With r2SCAN, we obtain for Y3Au4Al2 [Amm2] an ε′(633 nm) of -2.4 and an imaginary part of the dielectric function at 633 nm of 18. Calculations on Mg4CdTe5 [P3m1] with r2SCAN+rVV10 yield a hole effective mass in the ab plane of 0.67 m₀. With r2SCAN+rVV10, we obtain for RbUOCl4 [C2/m] a theoretical electronic band gap of 1.58 eV. Calculations on Cs4RhO5 [I4] with r2SCAN yield a band-gap shift per unit pressure of 17.2 meV/GPa, a theoretical derivative of the band gap with respect to ln V of -0.46 eV, a theoretical a_V (lowest direct gap) of -0.44 eV, a d ln M/d ln V of 0.01 and an inverse volume compressibility of 26.9 GPa. With r2SCAN, we obtain for Pu(PO4)F [Pnma] an effective mass of electrons of 9.80 m₀. Calculations on Fe6AlGe [P4/mmm] with r2SCAN yield a site-resolved magnetic moment (Al) of -0.18 μ_B and a site-resolved magnetic moment (Ge) of -0.16 μ_B. With r2SCAN, we obtain for MnNi2AgN [P4/mmm] an electron occupation of the 3d subshell per manganese atom of 5.5, an occupied Mn 3d band center relative to the Fermi level of -3.26 eV, an electron occupation of the 3d subshell per nickel atom of 8.8, an occupied Ni 3d band center relative to the Fermi level of -1.65 eV, an electron occupation of the 4d subshell per silver atom of 9.8 and an occupied Ag 4d band center relative to the Fermi level of -5.19 eV. Calculations on Ra2NiNpO6 [Fm-3m] with HSE06 yield a theoretical electronic band gap of 3.42 eV. Calculations on strontium zinc oxysulfide [Cmc21] with r2SCAN yield an average partial charge on strontium by Bader partitioning of 1.57 e, an average partial charge on zinc by Bader partitioning of 1.10 e, an average partial charge on oxygen by Bader partitioning of -1.37 e and an average partial charge on sulfur by Bader partitioning of -1.29 e. Calculations on C14H18Cl2N6O6Pd [P-1] with r2SCAN+rVV10 yield a second-order elastic constant C24 of -2.6 GPa, a second-order elastic constant C25 of -0.6 GPa, a second-order elastic constant C26 of 1.8 GPa, a second-order elastic constant C34 of 1.5 GPa, a second-order elastic constant C35 of 1.9 GPa and a second-order elastic constant C36 of -1.7 GPa. With r2SCAN, we obtain for SnNbS2 [P63/mmc] a ratio of absorption cross-section to particle volume for a small sphere suspended in water at wavelengths of 400 to 700 nm of 16 μm²/μm³ and a ratio of absorption cross-section to particle volume for a small sphere suspended in water at wavelengths of 700 to 1350 nm of 6.7 μm²/μm³. With r2SCAN, we obtain for La2Fe2B2C [C2/m] a shear modulus μ of 45.3 GPa, an elastic modulus (E) of 117 GPa, a Poisson's ratio of 0.29, a density ρ of 6.52 g/cm3, an inverse volume compressibility of 92.5 GPa and an A_U of 1.5. With r2SCAN, we obtain for VAgGa [P21/m] a V_zz(Ga) of -5.25 ×10²¹ V/m², a quadrupole asymmetry parameter for gallium of 0.80, a magnitude of e²qQ/h at the Ga site of 21.7 MHz and a highest pure quadrupole resonance frequency of gallium of 12.0 MHz. Calculations on Rb2Tl2Te3 [C2/m] with r2SCAN+rVV10 yield an electron occupation of the 4p subshell per rubidium atom of 6.0, an occupied Rb 4p band center relative to the Fermi level of -11.61 eV, an electron occupation of the 6s subshell per thallium atom of 1.6, an occupied Tl 6s band center relative to the Fermi level of -5.57 eV, an electron occupation of the 6p subshell per thallium atom of 1.4 and an electron occupation of the 5s subshell per tellurium atom of 1.8. With r2SCAN, we obtain for Co5In6 [Immm] a d ln M/d ln V of 2.27 and an inverse volume compressibility of 98.2 GPa. Calculations on TaFe4Cu [F-43m] with r2SCAN yield an unscreened intraband plasma energy of 3.59 eV, a lowest volume plasmon energy E_p of 16.54 eV, a solar-weighted absorptance of an optically thick sample of 38 %, a visible light transmittance of a 10 nm film of 18 % and an avg. Im ε_inter for λ from 800 to 2500 nm of 53. With r2SCAN+U, we obtain for YCoF6 [C2] a separation of the two highest valence bands in the VBM spin channel of 0.19 eV. With r2SCAN, we obtain for KGa3 [I-4m2] a volume per atom of 23.8 Å3/atom. In the lab, KGa3 (I-4m2) shows a volume of 24.30 Å³/atom (diffraction). With r2SCAN+U, we obtain for K2CeMnO4 [P2/m] an electron occupation of the 3d subshell per manganese atom of 5.2, an occupied Mn 3d band centre relative to the VBM of -2.62 eV, an electron occupation of the 2p subshell per oxygen atom of 5.0 and an occupied O 2p band centre relative to the VBM of -2.56 eV. With r2SCAN, we obtain for HfRuIr6 [P4/mmm] an average partial charge on hafnium by Bader partitioning of 1.88 e, an average partial charge on ruthenium by Bader partitioning of 0.43 e and an average partial charge on iridium by Bader partitioning of -0.38 e. With r2SCAN, we obtain for Ti5VGa2 [P-4m2] (remark: metallic, and in good metals electrons carry most of the heat) a ratio of bulk modulus to shear modulus of 1.84, a speed of longitudinal sound waves of 6.07 km/s, a v_t of 3.41 km/s, an average sound speed v_avg of 3.79 km/s, a T_Debye of 449 K and a κ_L,min of 1.1 W m-1 K-1. With r2SCAN+rVV10 shifted to the HSE06 gap, we obtain for BaCaS2 [P63/mmc] a photon energy at which the direct absorption coefficient reaches 1 μm⁻¹ of 3.65 eV, a theoretical optical absorption onset relative to E_g of 0.67 eV, a photon energy at which the direct absorption coefficient reaches 10 μm⁻¹ of 3.81 eV, an absorption coefficient at 589 nm from direct transitions of 0.00 per μm and a maximum theoretical PV efficiency for a 0.5-micrometer-thick absorber (direct absorption only) of 0.6 %. With r2SCAN+U, we obtain for Cd2Mn3O8 [C2/m] a second-order elastic constant C46 of -7.9 GPa. Calculations on BaMg2Ga3 [Cmcm] with r2SCAN yield an average QTAIM atomic volume of Ba of 28.5 Å³, an average QTAIM atomic volume of Mg of 8.7 Å³ and an average QTAIM atomic volume of Ga of 33.5 Å³.